1. B2 PdCu, sodium atom occupying a palladium lattice site (NaPd), on 1 of 16 sublattice sites: DFT-r2SCAN lattice parameter along the a axis 2.988 Å, doped-site bond distance d_avg, averaged over the 8 nearest neighbours 2.642 Å, atomic volume change ΔΩ/Ω_0 0.825 %
2. GaIn₂N₃ [Imm2, No. 44]: DFT-HSE06 (remark: doubtful: a label or description may not fit the structure that was computed) lattice parameter along the a axis 5.910 Å, length of lattice vector c 3.397 Å
3. La11ZrZn12Sn12 [P-31m]: DFT-r2SCAN lattice parameter along the a axis 7.895 Å, length of lattice vector c 17.16 Å
4. nevskite (BiSe) [P-3m1], Cd substituting for Bi (site 2 of 3), 1 in 18: r2SCAN+D3(BJ) lattice parameter along the a axis 4.174 Å, length of lattice vector c 23.45 Å, doped-site bond distance d_avg, averaged over the 6 nearest neighbours 2.881 Å, atomic volume change ΔΩ/Ω_0 -1.599 %
5. Sc₂ZrNiAu₂Al₃, (010) thin film, t_film ≈ 12 Å, surface ∥ parent {10-10}_hex: DFT-PBEsol lattice parameter along the a axis 3.495 Å, lattice parameter b 7.110 Å, nearest-neighbor distance averaged over all atoms 2.628 Å, vertical height h between the lowest and highest atoms 10.95 Å
6. AlNbC₂ [R-3m, No. 166]: DFT-r2SCAN lattice parameter along the a axis 3.118 Å, length of lattice vector c 14.94 Å, mass density 5.698 g/cm3, nearest-neighbor distance averaged over all atoms 2.183 Å, smallest interatomic separation 2.176 Å
7. Co₅Si₃ [P6₃/mcm, No. 193]: DFT-PBEsol lattice parameter along the a axis 6.512 Å, length of lattice vector c 4.660 Å
8. D03 Fe₃Ga, calcium atom occupying an iron lattice site (CaFe) (next to 4 Fe and 4 Ga), on 1 of 24 sublattice sites: DFT-PBEsol lattice parameter along the a axis 5.742 Å, doped-site bond distance d_avg, averaged over the 8 nearest neighbours 2.628 Å, atomic volume change ΔΩ/Ω_0 3.976 %
9. La₃Sn₄Bi [I4/mcm, No. 140], magnesium atom occupying a tin lattice site (MgSn), on 1 of 16 sublattice sites: DFT-r2SCAN lattice parameter along the a axis 8.792 Å, length of lattice vector c 12.59 Å, doped-site bond distance d_avg, averaged over the 9 nearest neighbours 3.333 Å, atomic volume change ΔΩ/Ω_0 -0.289 %
10. β-trilithium tantalate [C2/c, No. 15], niobium atom occupying a tantalum lattice site (NbTa), on 1 of 4 sublattice sites: DFT-r2SCAN lattice parameter along the a axis 8.476 Å, lattice parameter b 8.494 Å, length of lattice vector c 9.279 Å, doped-site bond distance d_avg, averaged over the 6 nearest neighbours 2.011 Å, atomic volume change ΔΩ/Ω_0 -0.061 %
11. WMo₃STe₇ [P1, No. 1], bismuth atom occupying a tellurium lattice site (BiTe) (site 7 of 7), on 1 of 28 sublattice sites: r2SCAN+rVV10 lattice parameter along the a axis 3.496 Å, lattice parameter b 6.022 Å, length of lattice vector c 14.57 Å, doped-site bond distance d_avg, averaged over the 3 nearest neighbours 2.862 Å, atomic volume change ΔΩ/Ω_0 0.080 %
12. Ca₂N (calcium subnitride) [R-3m, No. 166]: DFT-r2SCAN lattice parameter along the a axis 3.592 Å, length of lattice vector c 19.31 Å; vs measured: a = 3.62 Å
13. Mg₅Sb [Cmmm, No. 65], tin atom occupying a magnesium lattice site (SnMg) (site 2 of 3), on 1 of 30 sublattice sites: DFT-r2SCAN lattice parameter along the a axis 4.368 Å, lattice parameter b 14.08 Å, length of lattice vector c 4.432 Å, doped-site bond distance d_avg, averaged over the 12 nearest neighbours 3.234 Å, atomic volume change ΔΩ/Ω_0 0.657 %
14. CuGaW₂O₈ [C2/c, No. 15]: DFT-r2SCAN lattice parameter along the a axis 9.210 Å, lattice parameter b 11.37 Å, length of lattice vector c 4.914 Å
15. Al2GeSe [I-42d], P substituting for Se, 1 in 10: DFT-r2SCAN lattice parameter along the a axis 5.706 Å, length of lattice vector c 11.54 Å, doped-site bond distance d_avg, averaged over the 4 nearest neighbours 2.387 Å, atomic volume change ΔΩ/Ω_0 -0.657 %
16. HfZrCTe [P-3m1], W substituting for Hf, 1 in 8: DFT-r2SCAN lattice parameter along the a axis 3.536 Å, length of lattice vector c 13.12 Å, doped-site bond distance d_avg, averaged over the 3 nearest neighbours 2.255 Å, atomic volume change ΔΩ/Ω_0 -0.739 %